crystal & space group & system & measured & method & remark & result \\
\hline
monoclinic SnSi$_{11}$ & Cm, monoclinic & - & - & r²SCAN & - & lattice constant a 20.33 angstrom; b 3.909 angstrom; length of lattice vector c 6.780 angstrom; conventional-cell β 109.4 deg \\
rhombohedral TaSTe & R3m, rhombohedral & 2D form, 1 layer & - & r²SCAN & - & near-Fermi-level density of states (DOS, window half-width ≈ 0.2 eV) 0.726 states/eV per atom \\
A15 Nb$_3$Sb & - & - & volume 18.24 Å³/atom (diffraction) & r²SCAN & - & volume per atom 18 Å³ per atom \\
monoclinic GaAlSc$_2$O$_6$ & Cm, monoclinic & - & - & r²SCAN & - & formation energy referenced to the C2/m phases of ScAlO$_3$ and ScGaO$_3$ 5.352 meV/atom \\
tetragonal MoWGe$_2$Si$_2$ & P4mm, tetragonal & substitutional Ga impurity at the Ge site (next to 1 Mo, 5 Si and 4 W), 12.5% Ga & - & GGA-PBEsol & - & near-Fermi-level density of states (DOS, window half-width ≈ 0.4 eV) 0.212 states/eV per atom \\
cubic Co$_4$Ti$_4$SbAs$_3$ & P$\bar{4}$3m, cubic & substitutional Sc impurity at the Ti site (site 1 of 2), 1 in 8 & - & r²SCAN+SOC & doubtful: it includes the strain energy of another functional's geometry & substitutional energy 0.5 eV \\
cubic CdS (110) surface & F$\bar{4}$3m, cubic & 14.4 Å film & - & GGA-PBEsol & - & surface energy per unit area 0.4 J m-2 \\
monoclinic VNbO$_5$ (010) surface & Cm, monoclinic & 9.3 Å film & - & HSE & - & computed direct band gap 3.215 eV \\
In3Te4 & R-3m & neutral Te vacancy (6-fold site), 28-atom cell & - & PBE+D3(BJ) & - & near-Fermi-level density of states (DOS, window half-width ≈ 0.4 eV) 0.303 states/eV per atom \\
trigonal Au$_2$Li & P$\bar{3}$m1, trigonal & neutral Li self-interstitial, under +1.2% of biaxial strain in the (0001) plane ({111} on the underlying cubic axes), 27-atom cell, Li-rich & - & GGA-PBEsol & doubtful & formation enthalpy 1.1 eV \\
trigonal Mg$_3$S$_2$Te & P3m1, trigonal & substitutional Zn impurity at the Mg site (next to 1 S and 3 Te), 1 in 12 & - & LDA & doubtful: it includes the strain energy of another functional's geometry & substitutional energy 0.7 eV \\
rhombohedral Ni$_2$Al$_3$ & R$\bar{3}$m, rhombohedral & substitutional Pd impurity at the Ni site, 7.14% Pd & - & GGA-PBE & - & near-Fermi-level density of states (DOS, window half-width ≈ 0.4 eV) 0.694 states/eV per atom \\
orthorhombic Al$_2$Ru$_3$Nb & Cmmm, orthorhombic & neutral Nb-on-Ru antisite (14-fold site), 24-atom cell & - & GGA-PBEsol & - & near-Fermi-level density of states (DOS, window half-width ≈ 0.4 eV) 0.375 states/eV per atom \\
TaSiC2 & R3m & (11-20) surface, 9.6 Å film & - & r²SCAN & - & electron work function 4.0 eV \\
VNbMo2O10 & P4mm & - & - & GGA-PBE & - & highest spin moment of any atom 0.378 μB \\
Cu & Fm-3m & - & plasma energy 8.9 eV & WC & - & near-Fermi-level density of states (DOS, window half-width ≈ 0.4 eV) 0.328 states/eV per atom; orientationally averaged unscreened plasma frequency 8.997 eV; ρ$_{0λ}$ averaged over transport directions 6.775 10⁻¹⁶ Ω m² \\
orthorhombic ordered InP$_{0.75}$As$_{0.25}$ & Amm2, orthorhombic & substitutional Sn impurity at the As site, 1 in 4 & - & GGA-PBE & - & lattice constant a 4.226 angstrom; b 8.549 angstrom; length of lattice vector c 12.14 angstrom; average of the 4 shortest interatomic distances from the doping site 2.762 angstrom; relative change in volume per atom 1.411 % \\
tetragonal AlB$_3$N$_4$ & P$\bar{4}$m2, tetragonal & substitutional Hg impurity at the B site (site 2 of 2), 8.33% Hg & - & LAK & - & computed width of the largest electronic gap close to E$_F$ 2.959 eV; computed gap between the highest occupied and lowest unoccupied levels 0.000 eV \\
monoclinic Cd$_3$Zn$_2$MgO$_6$ & Cm, monoclinic & - & - & GGA-PBE & - & average nearest-neighbor distance around Zn (CN = 4) 2.015 angstrom; average nearest-neighbor distance around Cd (CN = 4) 2.208 angstrom \\
orthorhombic Ni$_2$Ge (010) surface & - & 5.7 Å film & - & GGA-PBEsol & - & computed band-gap energy 0.0 eV \\
tetragonal Cu$_2$TiHfGe$_2$ (100) surface & I4mm, tetragonal & 7.4 Å film & - & GGA-PBEsol & - & surface energy per unit area 2.2 J m-2 \\
trigonal Ge$_3$C & P3m1, trigonal & neutral H in an interstitial position, 36-atom cell & - & GGA-PBE & - & near-Fermi-level density of states (DOS, window half-width ≈ 0.4 eV) 0.204 states/eV per atom \\
alpha-SnBaP$_2$O$_8$ & - & neutral O self-interstitial, 36-atom cell, from the pure elements & - & SevenNet-l3i5 (machine-learned potential) & - & formation enthalpy 1.9 eV \\
L11 NiCu & R-3m & (11-20) surface, 7.4 Å film & - & optB86b-vdW & doubtful: it includes the strain energy of another functional's geometry & surface energy per unit area 2.4 J m-2 \\
rutile (TiO$_2$) & - & substitutional Pd impurity at the Ti site, 1 in 8 & - & GGA-PBEsol & - & lattice constant a 4.593 angstrom; length of lattice vector c 2.956 angstrom; average of the 6 shortest interatomic distances from the doping site 1.987 angstrom; relative change in volume per atom 0.380 % \\
orthorhombic Co$_3$Ir$_2$ (001) surface & Immm, orthorhombic & 6.5 Å film & - & r²SCAN & - & net magnetization 1.6 μ_B/atom \\
Pb4Te3Se & Pmmm & - & - & GGA-PBEsol & - & volume per atom 32 Å³ per atom \\
Sc2AlN3 & P-3m1 & - & - & GGA-PBEsol & - & lattice constant a 3.078 angstrom; length of lattice vector c 7.485 angstrom \\
Ga3As2Sb & I-4m2 & (100) surface, 10.3 Å film & - & r²SCAN & - & EA 4.1 eV \\
monoclinic Pb$_2$SiGeO$_8$ & Pm, monoclinic & - & - & PW91 & doubtful: it includes the strain energy of another functional's geometry & formation energy per atom -1.3 eV per atom \\
FeSb2 & Pnnm & (001) surface, 7.8 Å film & - & WC & doubtful & electron work function 4.4 eV \\
NbBr4 & C2/m & - & volume 28.93 Å³/atom (298 K, diffraction) & r²SCAN+D3(BJ)-ATM & - & volume per atom 29 Å³ per atom \\